r2SCAN meta-GGA run on ScBeSiP [#129] finished: shear modulus = 81 GPa, Young's modulus = 190 GPa
r2SCAN meta-GGA run on CuMnO2 [C2/m] finished: shear modulus = 45 GPa, Young's modulus = 121 GPa
r2SCAN meta-GGA run on LaCo₂Al₃ [#191] finished: shear modulus = 67 GPa, Young's modulus = 164 GPa
r2SCAN meta-GGA run on LiRhSi [Pnma], no spin finished: shear modulus = 57 GPa, Young's modulus = 147 GPa
r2SCAN meta-GGA run on WRe2B6 [Cmcm] finished: shear modulus = 283 GPa, Young's modulus = 666 GPa
r2SCAN+rVV10 run on RbSc₂O₃F [#11] finished: shear modulus = 34 GPa, Young's modulus = 86 GPa
r2SCAN meta-GGA run on TaMoC [#29] finished: shear modulus = 156 GPa, Young's modulus = 397 GPa
r2SCAN+rVV10 run on zinc-blende InSb finished: shear modulus = 22 GPa, Young's modulus = 58 GPa; vs measured: shear modulus 22.1 GPa (isotropic average of measured elastic constants), Young's modulus 61.9 GPa (zincblende, isotropic polycrystal average)
r2SCAN meta-GGA run on PbEu₂SnTe₄ [#123] finished: shear modulus = 22.6 GPa, Young's modulus = 57 GPa
r2SCAN+rVV10 run on H₂TeO₄ [#14] finished: shear modulus = 41 GPa, Young's modulus = 98 GPa
r2SCAN+rVV10 run on Cs₂O₂ [#71] finished: shear modulus = 6 GPa, Young's modulus = 18 GPa
DFT (PBE) run on HoS₂ [#14] finished: shear modulus = 47 GPa, Young's modulus = 118 GPa
DFT (PBE) run on CaPt₃B [#99] finished: shear modulus = 34 GPa, Young's modulus = 94 GPa
r2SCAN meta-GGA run on PaSi₂ [#141], spin polarisation off finished: shear modulus = 68.7 GPa, Young's modulus = 177 GPa
r2SCAN+rVV10 run on TlCl2 [I41/a] finished: shear modulus = 5 GPa, Young's modulus = 14 GPa
r2SCAN meta-GGA run on cristobalite-type PON [#24] finished: shear modulus = 60 GPa, Young's modulus = 133 GPa
r2SCAN meta-GGA run on La₂Pt₂SiAs [#164] finished: shear modulus = 37 GPa, Young's modulus = 101 GPa
r2SCAN meta-GGA run on LuPtGa [#189] finished: shear modulus = 42 GPa, Young's modulus = 113 GPa
r2SCAN+U run on O1-CoO₂ finished: shear modulus = 35 GPa, Young's modulus = 87 GPa
r2SCAN meta-GGA run on ThRuGa [#189] finished: shear modulus = 37 GPa, Young's modulus = 101 GPa
r2SCAN meta-GGA run on monoclinic double perovskite La₂MgHfO₆ finished: shear modulus = 80 GPa, Young's modulus = 205 GPa
r2SCAN+rVV10 run on PbMgGe2O6 [P-3] finished: shear modulus = 44.9 GPa, Young's modulus = 109 GPa
r2SCAN meta-GGA run on Sc₂Ni₃GeSi₄ [#72] finished: shear modulus = 64 GPa, Young's modulus = 169 GPa
r2SCAN+rVV10 run on TlAuCl₂ [#140] finished: shear modulus = 7 GPa, Young's modulus = 18 GPa
DFT (PBE) run on ErRh₂Si [#62] finished: shear modulus = 57.1 GPa, Young's modulus = 153 GPa
DFT (PBE) run on MgB₂H₂ [#164] finished: shear modulus = 102 GPa, Young's modulus = 240 GPa
r2SCAN meta-GGA run on TlZrSe₂ [#194] finished: shear modulus = 12 GPa, Young's modulus = 33 GPa
r2SCAN meta-GGA run on CaMn₂B₆ [#71] finished: shear modulus = 163 GPa, Young's modulus = 378 GPa
r2SCAN+rVV10 run on RbCoGe₂O₆ [#193], spin polarisation off finished: shear modulus = 42.4 GPa, Young's modulus = 108 GPa
r2SCAN meta-GGA run on NaAu₂Zn₃ [#191] finished: shear modulus = 25 GPa, Young's modulus = 67 GPa
r2SCAN+rVV10 run on K₆Mg₅(CO₃)₈ [#148] finished: shear modulus = 34 GPa, Young's modulus = 89 GPa
r2SCAN meta-GGA run on ScNbH₄ [#123] finished: shear modulus = 39 GPa, Young's modulus = 106 GPa